Simulation summary

At the r2SCAN meta-GGA level, tetragonal HfTiGe₂O₈ [I-4, tetragonal] (remark: without LO-TO splitting) shows a highest-frequency Γ mode without LO–TO splitting of 809 cm^-1. In the lab, CaSi (Cmcm) shows a highest zone-centre phonon of 355.9 cm⁻¹ (film, micro-Raman at room temperature). According to SevenNet-0 (machine-learned potential), CrB-type CaSi [Cmcm, orthorhombic] (under uniaxial strain of -1% in the [100] direction) (remark: without LO-TO splitting) has a highest-frequency Γ mode without LO–TO splitting of 293 cm^-1. According to r2SCAN meta-GGA, rhombohedral hafnium niobium carbide HfNbC₂ [R3m, rhombohedral] (remark: without LO-TO splitting) has a highest-frequency Γ mode without LO–TO splitting of 690 cm^-1. According to PET-OMat-S (machine-learned potential), Na3Sr3AsSb2 [P-62m] (remark: without LO-TO splitting) has a highest-frequency Γ mode without LO–TO splitting of 194 cm^-1. At the GGA-PBEsol level, orthorhombic Ba₃SSe₂ [Immm, orthorhombic] (remark: without LO-TO splitting) shows a highest-frequency Γ mode without LO–TO splitting of 177 cm^-1. According to HSE06 hybrid DFT, MnCuGa [P63/mmc] (remark: without LO-TO splitting) has a highest-frequency Γ mode without LO–TO splitting of 249 cm^-1. At the GGA-PBEsol level, TaNbCo6Al4 [I4/mmm] (-0.75% biaxial strain in the (001) plane) (remark: without LO-TO splitting) shows a highest-frequency Γ mode without LO–TO splitting of 414 cm^-1. At the r2SCAN meta-GGA level, tetragonal ytterbium nickel silicide YbNi₂Si₂ [I4/mmm, tetragonal] (biaxial ε∥ = +1.5%, (100) plane) (remark: without LO-TO splitting) shows a highest-frequency Γ mode without LO–TO splitting of 362 cm^-1.